Calculated properties

PBE predicts that ordered W0.375Mo0.625N in P3m1 (+2% biaxial strain in the (0001) plane) has a lattice constant a of 5.861 Å, a lattice constant c of 5.624 Å, a density of 11.35 g/cm³, a mean distance to the nearest neighbour of 2.169 Å, a shortest distance from N to its first shell of neighbours of 2.157 Å and a longest distance from N to its first shell of neighbours of 2.266 Å. PBE predicts that Nb5MoN6 in Amm2 (-1% uniaxial strain along [010]) has a lattice constant a of 5.575 Å, a lattice constant b of 2.939 Å, a lattice constant c of 15.46 Å, a density of 8.450 g/cm³, a mean distance to the nearest neighbour of 2.193 Å and a shortest distance from Nb to its first shell of neighbours of 2.197 Å. PBEsol predicts that ferroelectric LiNbO3 in R3c (+0.8% uniaxial strain along [0001]) has a lattice constant a of 5.122 Å, a lattice constant c of 13.92 Å, a density of 4.657 g/cm³, a mean distance to the nearest neighbour of 1.917 Å, a shortest distance from Nb to its first shell of neighbours of 1.883 Å and a longest distance from Nb to its first shell of neighbours of 2.118 Å. Measurements on unstrained LiNbO3 (ferroelectric rhombohedral, R3c) find a = 5.149, c = 13.862 Å (hexagonal setting, X-ray powder diffraction). Measurements on unstrained LiNbO3 (trigonal, R3c) find a density of 4.64 g/cm³ (X-ray density). r²SCAN gives HgZnS2 in Cm a lattice constant a of 14.78 Å, a lattice constant b of 3.966 Å, a lattice constant c of 9.621 Å, a density of 6.051 g/cm³, a mean distance to the nearest neighbour of 2.411 Å and a β of the conventional cell of 105.5 °. PBE+D3(BJ) gives ordered W0.5Mo0.5SSe in Pm (+1.5% biaxial strain in the (001) plane) a lattice constant a of 5.651 Å, a lattice constant b of 3.265 Å, a lattice constant c of 12.47 Å, a density of 7.329 g/cm³, a mean distance to the nearest neighbour of 2.455 Å and a shortest distance from Mo to its first shell of neighbours of 2.405 Å. PBE predicts that TaNbO5 in Pmm2 (+0.5% uniaxial strain along [001]) has a lattice constant a of 3.857 Å, a lattice constant b of 7.433 Å, a lattice constant c of 6.252 Å, a density of 6.555 g/cm³, a mean distance to the nearest neighbour of 1.940 Å and a shortest distance from O to its first shell of neighbours of 1.907 Å. r²SCAN gives Sc2PCl in Fmmm (at 3 GPa) a lattice constant a of 6.940 Å, a lattice constant b of 7.456 Å, a lattice constant c of 12.02 Å, a density of 3.340 g/cm³, a mean distance to the nearest neighbour of 2.592 Å and a shortest distance from Cl to its first shell of neighbours of 2.528 Å. PBE+U gives TmCrTeO6 in P-31c a lattice constant a of 5.170 Å and a lattice constant c of 9.645 Å.